Ge2Bi3SbTe8 (Pm), sheet, 1 layer by LDA → VBM depth below vacuum 5.36 eV
B20 CoGe (P2$_{1}$3, no. 198), substitutional Fe on the Co site (Fe$_\text{Co}$), 1/16 substitution by PBE (remark: doubtful: the moment doesn't fit the electron count, so bands are partly filled on this k-mesh) → net μ$_{spin}$ per cell 1.961 Bohr magnetons, largest on-site spin moment 1.127 Bohr magnetons
Sn$_{2}$CGe (R3m, no. 160) by MACE-MPA-0 (machine-learned potential) (remark: without LO-TO splitting) → highest optical phonon frequency at Γ 474 cm⁻¹
CsI$_{3}$(001) (Pnma, no. 62), 5.0-Å-thick slab by HSE06@PBE → calculated energy gap 3.02 eV; vs experiment: bulk CsI3 (Pnma): band gap 1.79 eV (single crystal)
elpasolite VKRb$_{2}$F$_{6}$, substitutional O on the F site (O$_\text{F}$), dopant: O, 8.33% by PBEsol → unit cell dimension a 8.773 angstrom, average distance from the dopant atom to the nearest neighboring atom 1.644 angstrom, relative change in volume per atom -0.431 %
4H-ZnS (P6$_{3}$mc, no. 186), substitutional Bi on the Zn site (Bi$_\text{Zn}$) (site 1 of 2), 1/16 substitution by LDA (remark: doubtful: the moment doesn't fit the electron count, so bands are partly filled on this k-mesh) → net μ$_{spin}$ per cell 0.882 Bohr magnetons, largest on-site spin moment 0.428 Bohr magnetons
ordered Sc$_{0.75}$Al$_{0.25}$N(010) (C2/m, no. 12), 4.6-Å-thick slab by PBEsol → electron affinity 3.29 eV
NiTiSi$_{4}$ (R$\bar{3}$m, no. 166), neutral Ti vacancy (V$_\text{Ti}$), supercell of 24 atoms by PBEsol → density of electronic states g(E) within roughly 0.4 eV on either side of the Fermi level 0.327 states/eV per atom
Ni$_{2}$CoSi$_{6}$(100) (Immm, no. 71), 5.7-Å-thick slab by PBEsol → surface energy per unit area 1.77 J/m2
Bi$_{3}$SbS$_{2}$TeSe$_{3}$ (Cm, no. 8), freestanding sheet, 1L by rev-vdW-DF2 (remark: doubtful) → electron affinity 5.34 eV
hcp Cd by PBEsol → unit cell dimension a 2.921 angstrom, unit-cell edge length c 5.688 angstrom; vs experiment: a = 2.973, c = 5.618 Å (hcp, 300 K)
rutile GeO2 (P42/mnm), (110) surface, 15.9 Å film by PBEsol (remark: doubtful: it includes the strain energy of another functional's geometry) → surface energy per unit area 1.16 J/m2